Calculated properties

Calculations on the In_Ge defect (site 4 of 5) in trigonal Ge5Si2C [P3m1, trigonal] (x_In = 5%) with DFT-r2SCAN yield an average DOS within approximately ±0.4 eV of the Fermi level of 0.112 states/eV per atom.

Calculations on θ-Al2Cu (1 0 1) (film 9.4 angstroms in thickness) with WC yield a work function Φ of 4.57 eV.

With HSE06@PBE, we obtain for monoclinic InGaAlN3 (0 1 0) [Cm, monoclinic] (film 4.9 angstroms in thickness) a computed Eg (direct) of 1.874 eV.

Calculations on rhombohedral In2Ga2AlAs5 [R3m, rhombohedral] with PET-OMAD-S (machine-learned potential) (remark: without LO-TO splitting) yield a maximum zone-center phonon frequency (no LO-TO splitting) of 354 cm⁻¹.

With TPSS, we obtain for the neutral V_S defect in rhombohedral MnS [R-3m, rhombohedral] (28-atom host supercell) a total magnetic moment per cell of 0.000 μB and a largest atomic spin magnetic moment of 4.165 μB.

Calculations on Sb substituting for Sn in L12 LaSn3 [Pm-3m] (1 in 24) with DFT-PBEsol yield an average DOS within approximately ±0.4 eV of the Fermi level of 0.576 states/eV per atom.

With DFT-PBEsol, we obtain for the (11-20) surface of GaAlNAs [P3m1] (7.1 Å film) an ionization energy of 5.00 eV.

With DFT (LDA), we obtain for CuAu-ordered In0.5Ga0.5Sb a highest zone-center phonon frequency of the computed cell of 203.6 cm⁻¹ and an excess enthalpy over a mechanical mixture of F-43m InSb and F-43m GaSb of 16.28 meV per atom.

With DFT-PBE, we obtain for the neutral Al_In defect (site 3 of 3) in rhombohedral ordered In0.75Al0.25N [R3m, rhombohedral] (32-atom host supercell) an average outward relaxation of the first-neighbor shell around the defect of -0.197 Å and a greatest distance moved by any host atom of 0.233 Å.

With DFT-PBE, we obtain for rhombohedral Ga2Al3P3As2 (11-20) [R3m, rhombohedral] (film 4.0 angstroms in thickness) a γ_surf of 0.58 J/m².

Calculations on monoclinic InScO3 (0 0 1) [C2/m, monoclinic] (film 6.6 angstroms in thickness) with DFT-PBEsol yield a computed band-gap energy of 2.65 eV.

Calculations on hexagonal ordered CuTe0.5Se0.5 (11-20) [P-6m2, hexagonal] (film 10.1 angstroms in thickness) with DFT-PBEsol yield a work function Φ of 4.99 eV.

With DFT-PBEsol, we obtain for β-Ge3N4 a mass per unit volume of 5.246 g/cm³, a mean distance to the closest neighbouring atom of 1.837 Å, a unit-cell parameter a of 8.057 Å, a c of 3.084 Å and an average distance between Ge and its 4 nearest neighbours of 1.841 Å. Experiment gives Ge3N4 (P63/m) a = 8.038, c = 3.074 Å (powder). Experiment gives Ge3N4 (rhombohedral, R-3) a density of 5.25 g/cm³ (pycnometry).

Calculations on rhombohedral ordered Zn0.75Cd0.25Cl2 [R-3m, rhombohedral] with rev-vdW-DF2 (remark: without LO-TO splitting) yield a maximum zone-center phonon frequency (no LO-TO splitting) of 258 cm⁻¹.

Calculations on Al (3 1 1) (film 8.5 angstroms in thickness) with WC (remark: doubtful: it includes the strain energy of another functional's geometry) yield a γ_surf of 1.12 J/m². Experiment gives Al (Fm-3m) a mean surface energy of 1.08 J/m² (at the melting point).

Calculations on rock-salt HfC (1 1 0) [Fm-3m, cubic] (film 9.9 angstroms in thickness) with DFT-PBE yield a mean distance to the closest neighbouring atom of 2.227 Å, a slab thickness between the outermost nuclei of 8.058 Å and a smallest interatomic separation of 2.172 Å.

Calculations on a (001) film of Ir (thickness of about 10 Å, with substitution of the outermost Ir by Co) with DFT-PBEsol yield an average DOS within approximately ±0.2 eV of the Fermi level of 1.338 states/eV per atom, a spin polarization ratio near the Fermi energy of -46.45 % and a largest atomic spin magnetic moment of 1.803 μB.

With PBE+D3(BJ), we obtain for WTaS3Se [P3m1] a unit-cell parameter a of 3.260 Å and a c of 12.17 Å.

Calculations on a sheet of orthorhombic MgSn2O3 [Cmme, orthorhombic] (2L) with r²SCAN+D3(BJ) yield an EA of 3.65 eV.

With DFT-PBEsol, we obtain for the N_O defect in trigonal ThHf2O6 [P-31m, trigonal] (x_N = 5.56%) a total magnetic moment per cell of 1 μB and a largest atomic spin magnetic moment of 0.595 μB.

With SevenNet-0 (machine-learned potential), we obtain for hexagonal NbSiC2 [P63mc, hexagonal] (remark: doubtful: it relaxed to a cell whose proportions differ from the given one's by over 8%; without LO-TO splitting) a maximum zone-center phonon frequency (no LO-TO splitting) of 783 cm⁻¹.

Calculations on cubic Li4ZnCd3As4 [P-43m, cubic] with PBE+D3(BJ)+U yield a conduction-band effective mass of 0.04 mₑ.

With SevenNet-l3i5 (machine-learned potential), we obtain for hexagonal ordered Sn1.5Ge1.5N4 [P-6, hexagonal] an elastic stiffness constant C44 of 43.86 GPa.

Calculations on a (001) film of ZrGeO4 (thickness of about 10 Å, with substitution of the outermost O by S) with DFT-PBEsol yield a mean distance to the closest neighbouring atom of 1.915 Å, a z_max − z_min of the atomic positions of 11.08 Å and a shortest interatomic distance between a substituted site and the remainder of the film of 2.182 Å.